First-principles data

Within PBE, a PVO₄(100) slab [I-4] (slab thickness = 7.9 Å) is found to have an electron affinity (EA) of 6.32 eV.
Within LDA, a sheet of Bi₅SbTe₉ [Cm] (2-layer-thick film) is found to have an electron affinity (EA) of 4.73 eV.
A (0001) slab of CO₂ (carbon dioxide) [P3₁21] (slab thickness = 7.7 Å) was studied in PBE0@PBE, where its electron affinity (EA) equals 2.60 eV.
A (100) slab of CuInSe₂ (copper indium diselenide) [Pmn2₁] (slab thickness = 6.2 Å) was studied in PBE, where its electron affinity (EA) equals 4.37 eV. In the lab, CuInSe2 (chalcopyrite, I-42d) shows an electron affinity of 4.26 eV.
Within LDA, a neutral Sb-on-Bi antisite (next to 1 Se and 5 Te) in a sheet of Bi3SbSeSTe4 (20-atom cell) (remark: doubtful) is found to have an electron affinity (EA) of 4.55 eV.
Within LDA, a (11-20) slab of beryllium magnesium oxide BeMgO₂ [P3m1] (slab thickness = 6.1 Å) is found to have an electron affinity (EA) of 2.45 eV.
The (11-20) surface of ilmenite CdSnO3 [R-3] (5.5 Å film) was studied in r²SCAN+D3(BJ), where its electron affinity (EA) equals 5.04 eV.
A sheet of BiSbSeTe₂ [P2/m] (2-layer-thick film) was studied in HSE06, where its electron affinity (EA) equals 4.44 eV.
a SnSiO₄(100) slab [C2] (slab thickness = 10.0 Å) was studied in PBE, where its electron affinity (EA) equals 6.90 eV.
Within PBEsol+D3, a (001) slab of CdO (cadmium oxide) [P4₂/mnm] (slab thickness = 3.6 Å) is found to have an electron affinity (EA) of 4.44 eV.
a zincblende gallium nitride(110) slab (slab thickness = 6.4 Å) was studied in PBEsol, where its electron affinity (EA) equals 4.21 eV. Experimentally, GaN (wurtzite, P63mc) has an electron affinity of 4.1 eV (298 K).
an AlBN₂(010) slab [Cm] (slab thickness = 8.2 Å) was studied in optB88-vdW, where its electron affinity (EA) equals 3.07 eV.